Simulation summary

Compound, Space group, System, lab value, Functional, Remark, Result
V11Ir, Immm, -, -, DFT-r2SCAN, -, interband ε2 (0.5 eV) 69; interband ε2 (0.75 eV) 29; interband ε2 (1 eV) 25; interband ε2 (1.25 eV) 25; interband ε2 (1.5 eV) 29; interband ε2 (2 eV) 26
K2MnO6Tl2, C2/m, -, -, DFT-HSE06, -, computed least direct gap 2.58 eV; computed band gap with spin-orbit coupling 2.58 eV
Cd3In2S3Se3, R3, -, -, DFT-HSE06, -, computed least direct gap 1.86 eV; computed band gap with spin-orbit coupling 1.73 eV; computed least direct gap with spin-orbit coupling 1.73 eV
Ba5Al5P, P-6m2, -, -, DFT-r2SCAN, -, nearest neighbours (Al–Al) 2.70 Å; nearest neighbours (Ba–P) 3.43 Å; nearest neighbours (Ba–Al) 3.44 Å
Sr2RuGa2, C2/m, -, -, DFT-r2SCAN, -, states at the Fermi level 0.67 per eV per atom
Y2MgSn9, P4/mmm, -, -, DFT-r2SCAN, -, interband ε2 (0.5 eV) 220; interband ε2 (0.75 eV) 132; interband ε2 (1 eV) 77; interband ε2 (1.25 eV) 59; interband ε2 (1.5 eV) 45; interband ε2 (2 eV) 22
Ca2MnO6Ti, P2_1/c, -, -, DFT-HSE06, -, computed band gap 3.15 eV
CuFe2Ir, Cmmm, -, -, DFT-r2SCAN, -, field gradient Vzz (Fe) -5.61 ×10²¹ V/m²; field gradient's asymmetry (Fe) 0.34; field gradient Vzz (Cu) -4.12 ×10²¹ V/m²; field gradient's asymmetry (Cu) 0.20; quadrupole coupling size (Cu) 21.9 MHz; highest NQR line (Cu) 11.0 MHz
Fe3SeTe2, Cmm2, -, -, DFT-HSE06, -, computed band gap 1.09 eV
BiCrO6Ti, P4_2nm, -, -, r²SCAN+U, -, gap slope with pressure 9.4 meV/GPa; computed gap slope with log volume -1.83 eV; computed least direct gap slope with log volume -1.83 eV; log moment slope with log volume 0.21; hydrostatic bulk modulus 195 GPa
F8RaY2, C2/m, -, -, DFT-r2SCAN, -, mean Bader basin volume (Ra) 25.8 Å³; mean Bader basin volume (Y) 11.7 Å³; mean Bader basin volume (F) 13.7 Å³
kesterite Ag2GeSe4Zn, -, -, -, DFT-HSE06, -, computed least direct gap 1.26 eV; computed band gap with spin-orbit coupling 1.22 eV
FeGaRhZr, F-43m, -, -, DFT-r2SCAN, -, computed band gap 0.00 eV
Ga3PtY4, Pmm2, -, -, DFT-r2SCAN, -, bulk modulus 78 GPa
glaserite-type Cs1.5Na0.5MoO4, -, -, -, DFT-r2SCAN, -, hole mass (in the ab plane) 20 m_e; hole mass (along c) 4.7 m_e
In3La5O, I4/mcm, -, -, DFT-r2SCAN, -, states at the Fermi level 0.50 per eV per atom
As2O9Sr2Ti, Cc, -, -, DFT-r2SCAN, -, "electrons per atom (filled shells, Ti 3d) 1.9; band centre from the valence band top (filled shells, Ti 3d) -2.82 eV; electrons per atom (filled shells, As 4s) 0.5; band centre from the valence band top (filled shells, As 4s) -8.02 eV; electrons per atom (filled shells, As 4p) 1.2; band centre from the valence band top (filled shells, As 4p) -4.45 eV"
C12H15NO6, P2_1, -, -, r²SCAN+rVV10, -, distance to the next valence band 0.00 eV
ordered Mg0.5Zn0.5VO3, Cm, -, -, r²SCAN+U shifted to the HSE06 gap, -, refractive index at long wavelengths 1.89; electronic permittivity 3.58; refractive index at 589 nm 1.94; birefringence at long wavelengths 0.147; birefringence at 589 nm 0.154; Abbe number 25
InTe, R-3m, -, InTe (I4/mcm): bulk modulus = 28.7 GPa (high-pressure diffraction), r²SCAN+rVV10, -, bulk modulus 23 GPa
LaFe3Al9, C2/m, -, -, DFT-r2SCAN, -, log moment slope with log volume 1.48; hydrostatic bulk modulus 105 GPa
LaMnO4Sr, Cmcm, -, -, r²SCAN+U, "metallic, and in good metals electrons carry most of the heat", bulk over shear modulus 2.10; longitudinal sound speed 6.27 km/s; transverse sound speed 3.38 km/s; mean sound speed 3.78 km/s; Debye temperature 472 K; minimum lattice thermal conductivity 1.3 W/(m K)
Hg3K2S8Ta2, C2, -, -, r²SCAN+rVV10, -, "band centre from the valence band top (filled shells, S 3p) -2.22 eV"
UCo5, R-3m, -, -, DFT-r2SCAN, -, magnetisation 0.73 T; spin polarisation at Fermi level -60 %
LaZn2Ga2, I4/mmm, -, -, DFT-r2SCAN, -, resistivity times mean free path along worst axis 18.2 ×10⁻¹⁶ Ω m²
In3MgPd4Sr2, P-4m2, -, -, DFT-r2SCAN, -, interband ε2 (0.5 eV) 64; interband ε2 (0.75 eV) 42; interband ε2 (1 eV) 37; interband ε2 (1.25 eV) 25; interband ε2 (1.5 eV) 15; interband ε2 (2 eV) 9.4
La2PdPtSi4, Amm2, -, -, DFT-r2SCAN, -, "electrons per atom (filled shells, Pt 5d) 8.9; band centre from the Fermi level (filled shells, Pt 5d) -4.50 eV; electrons per atom (filled shells, Si 3p) 2.8; band centre from the Fermi level (filled shells, Si 3p) -3.39 eV"
HfO6Sr2Tc, Fm-3m, -, -, DFT-r2SCAN, -, volume 13.2 Å³/atom
LaRh3Si2, P6/mmm, -, -, DFT-r2SCAN, -, mean Bader charge (La) 1.62 e; mean Bader charge (Rh) -0.88 e; mean Bader charge (Si) 0.51 e
Eu2AmTaO6, P21/c, -, -, DFT-r2SCAN, -, magnetisation 1.61 T
Ag3O12Rh4Sr, Im-3, -, -, DFT-r2SCAN, -, nearest neighbours (Rh–O) 2.01 Å; nearest neighbours (Ag–O) 2.03 Å; nearest neighbours (Sr–O) 2.65 Å
AgCaPdSn, F-43m, tin-119 Mössbauer spectra, -, DFT-r2SCAN, -, isomer shift against CaSnO3 or SnO2 (Sn) 1.76 mm/s; quadrupole splitting (Sn) 0.00 mm/s